DFT results

Task: estimate the DFT (PBE) result for ReO3-type tungsten trioxide (+2% [001] uniaxial strain) (remark: without LO-TO splitting).
Answer: highest phonon wavenumber at q = 0 (without LO–TO splitting) 545 cm^-1

Q: What does PET-OMat-S (machine-learned potential) give for ordered CsSnCl1.5Br1.5 (P4mm) (remark: without LO-TO splitting)?
A: The highest phonon wavenumber at q = 0 (without LO–TO splitting) is 197 cm^-1.

Q: What does DFT-LDA give for Sn2CGe (P-6m2) (remark: without LO-TO splitting)?
A: The highest phonon wavenumber at q = 0 (without LO–TO splitting) is 357 cm^-1.

Task: estimate the DFT (PBEsol) result for SbPbS2 (P63/mmc) (remark: doubtful).
Answer: density of electronic states g(E) within roughly 0.2 eV on either side of the Fermi level 0.330 states/eV per atom

Q: What does DFT (PBE) give for LiGaSn2O6 (R3)?
A: The formation enthalpy is -1.71 eV per atom.

Task: estimate the PET-OMAD-S (machine-learned potential) result for Sn4ZnS5 (I4/mmm).
Answer: formation enthalpy -0.46 eV per atom

Q: What does MACE-MPA-0+D3(BJ) (machine-learned potential) give for Ga2TeSe (P3m1) (+1.6% biaxial strain in the (0001) plane)?
A: The volume is 27.4 Å3/atom.

Task: estimate the DFT (PBEsol) result for tetragonal Ba122 (+0.8% [001] uniaxial strain).
Answer: average strain perpendicular to the loading direction -0.252 %

Task: estimate the DFT-LDA result for VSi3C4 (P3m1).
Answer: calculated electronic band gap 0.00 eV

Task: estimate the DFT (PBEsol) result for ordered AlP0.2As0.8 (R3m) (+0.5% biaxial strain parallel to (0001)).
Answer: volume 22.6 Å3/atom

Task: estimate the r²SCAN+D3(BJ) result for Nowotny–Juza lithium zinc nitride (+0.8% biaxial strain parallel to (110)).
Answer: calculated electronic band gap 1.01 eV
In experiments on unstrained LiZnN (F-43m), the band gap is 1.98 eV (photoacoustic spectroscopy).

Task: estimate the CHGNet 0.3.0 (machine-learned potential) result for Ni3PtTi4Si4 (Pm) (-1.2% biaxial strain parallel to (001)).
Answer: volume 13.6 Å3/atom

Task: estimate the DFT (PBE) result for LaZnPO (P4/nmm).
Answer: cell parameter a 4.045 Å, cell length c 8.954 Å, density ρ 5.696 g/cm3 and mean nearest-neighbour distance 2.436 Å
In the lab, LaZnPO (P4/nmm) shows a = 4.04, c = 8.908 Å (powder).

Task: estimate the HSE06@PBE result for a two-dimensional crystal of InBiSb4Te9 (-0.8% equibiaxial in-plane strain).
Answer: calculated minimum direct energy gap 1.090 eV

Task: estimate the PET-MAD-S 1.6 (machine-learned potential) result for CaPbSb4O12 (P-31m) (-1% [1-100] uniaxial strain).
Answer: volume 14.1 Å3/atom

Task: estimate the DFT (r2SCAN) result for ordered Sn0.25Si0.25Ge0.5 (Pmm2) (-2% biaxial strain parallel to (010)).
Answer: E_strain 9.951 meV atom⁻¹ and average in-plane stress (tensile positive) -3.132 GPa

Q: What does DFT (r2SCAN) give for BiCuTe2 (R-3m)?
A: The formation enthalpy is -0.06 eV per atom.
In the lab, BiCuTe2 (phase not stated) shows a formation enthalpy of -61.3 kJ/mol (298 K, EMF).

Task: estimate the PBE+D3 result for ordered In0.5Ga0.5N (P3m1) (+2.4% [0001] uniaxial strain).
Answer: volume 14.1 Å3/atom

Task: estimate the DFT (PBE) result for LiInS2 (P3m1).
Answer: formation enthalpy -0.86 eV per atom

Task: estimate the AM05 result for iridium (Ir).
Answer: C44 292.8 GPa
In experiments on it, the C44 is 256 GPa (single crystal, 300 K).

Task: estimate the HSE06@PBE result for ordered Sn0.5Ge0.5S2 (P-3m1) (under +3.38% shear between [11-20] and [0001]).
Answer: calculated minimum direct energy gap 1.772 eV

Task: estimate the DFT (PBE) result for rubidium tin bromide (RbSnBr3) (Pm-3m) (-1% biaxial strain parallel to (111)).
Answer: CBM effective mass 0.12 m0

Task: estimate the HSE06@PBE result for CuAu-I Ga0.5Al0.5As (-1% [001] uniaxial strain).
Answer: calculated minimum direct energy gap 1.920 eV

Q: What does hybrid DFT (HSE06) give for a two-dimensional crystal of HgGeTe2?
A: The calculated minimum direct energy gap is 0.335 eV.

Task: estimate the DFT (PBEsol) result for iron diboride (FeB2) (Pnma) (-1% biaxial strain parallel to (010)).
Answer: E_strain 3.261 meV atom⁻¹ and average in-plane stress (tensile positive) -7.389 GPa

Task: estimate the DFT (PBE) result for HfSiO4 (R-3m) (at 8 GPa).
Answer: cell parameter a 5.366 Å, cell length c 30.39 Å, density ρ 3.558 g/cm3, mean nearest-neighbour distance 1.715 Å and average distance from the Hf site to its 4 nearest neighbors 1.884 Å
Experimentally, HfSiO4 (hafnon, zircon type, I41/amd) at ambient pressure has a density of 7 g/cm³.

Q: What does hybrid DFT (HSE06) give for MnPbI4 (R-3m) (using the PbCdI4 cell parameters)?
A: The calculated electronic band gap is 3.31 eV.

Task: estimate the DFT (r2SCAN) result for B2 LaMg.
Answer: volume 31.6 Å3/atom
Experimentally, it has a volume of 31.05 Å³/atom (diffraction).

Task: estimate the rSCAN result for FeCo (Pmm2).
Answer: density of electronic states g(E) within roughly 0.2 eV on either side of the Fermi level 0.575 states/eV per atom, spin polarization near the Fermi level -57.50 % and maximum spin magnetic moment on a single atom 2.893 Bohr magnetons
In experiments on FeCo (Pm-3m), the ordered moment is 2.9 μB (for Fe).

Task: estimate the DFT (PBE) result for a two-dimensional crystal of ordered W0.5Mo0.5S2 (+0.5% equibiaxial in-plane strain) (remark: doubtful).
Answer: hole effective mass mh* harmonically averaged over directions 2.534 m0

Q: What does PET-OMat-S (machine-learned potential) give for alpha-aluminum fluoride (R-3c) (+1% biaxial strain parallel to (0001))?
A: The volume is 11.8 Å3/atom.
Experiment gives unstrained AlF3 (R-3c) a volume of 10.90 Å³/atom (diffraction).

Q: What does DFT (PBE) give for VTaO5 (Pm) (pressure: 20 GPa)?
A: The hole effective mass mh* harmonically averaged over directions is 1.824 m0.